DFT results

compound  space group  case  expt.  functional  remark  result
BaCdS2  Pnma  Tl substituting for Cd, 1 in 8  -  r2SCAN meta-GGA  doubtful  total magnetic moment per cell 1 μB
NbAu2  #191  substitutional manganese impurity at the niobium site (MnNb), 1 of 9 replaced  -  OFR2  doubtful  total magnetic moment per cell 4.25 μB
LuAgSn  #186  -  -  HSE06 hybrid DFT  -  electronic density of states near the Fermi level (within about 0.2 eV) 0.113 states/eV per atom
La5B2N4O2  #2  substitutional fluorine impurity at the oxygen site (FO), 1 of 4 replaced  -  HSE06 hybrid DFT  -  ΔE_sub 0.54 eV
BaCaPb (1 0 1) surface  #129  t_film = 13.3 Å  -  HSE06 hybrid DFT  doubtful: the gap is so narrow that the bands may be crossed or inverted  calculated minimum direct energy gap 0.236 eV
Nb2Fe3Co  R-3m  Au substituting for Co, 1 in 4  -  r2SCAN meta-GGA  -  length of lattice vector a 4.899 Å; c-axis lattice parameter 12.06 Å; average nearest-neighbor distance at the 6-coordinate dopant site 2.554 Å; relative change in volume per atom 2.169 %
Cs2VCl4Br2 (1 0 1) surface  #139  t_film = 11.9 Å  -  HSE12s  -  largest single-site spin moment (m_max) 1.039 μB
MgCd3SeTe3  #6  -  -  r2SCAN meta-GGA  -  polycrystalline transverse sound velocity 1.666 km/s; elastic-constant Debye temperature TD 173.6 K
K6O2Se (11-20) surface  #162  t_film = 3.4 Å  -  DFT-LDA  doubtful: it includes the strain energy of another functional's geometry  surface energy per unit area 0.37 J m⁻²
MgCdS2  P-4m2  (100) surface, 14.2 Å film  -  GGA-PBEsol  -  surface energy per unit area 0.53 J m⁻²
AlVO4 (1 1 0) surface  #63  t_film = 9.1 Å  -  WC  -  VBM depth below vacuum 7.79 eV
Sr4Cu2Al3 (1 1 0) surface  #12  t_film = 11.7 Å  -  HSEsol  -  calculated band gap 0.00 eV
MgCd2SSe2  #8  substitutional bromine impurity at the selenium site (BrSe) (site 4 of 4), 1 of 12 replaced  -  MACE-MPA-0 (machine-learned potential)  -  ΔE_sub -0.05 eV
AgGaS2 (0 1 0) surface  #33  t_film = 4.0 Å  AgGaS2 (Pna21): band gap 2.7 eV (nanostructure, 295 K, optical absorption)  HISS  -  calculated minimum direct energy gap 4.036 eV
Cd3Se2Te (0 1 0) surface  #9  t_film = 7.6 Å  -  HSE06 hybrid DFT  -  CBM depth below vacuum 3.93 eV
V2O5  #9  neutral helium interstitial (He_i), V-rich limit, 28-atom supercell  -  HSE06 hybrid DFT  doubtful: it includes the strain energy of another functional's geometry  defect formation energy 0.06 eV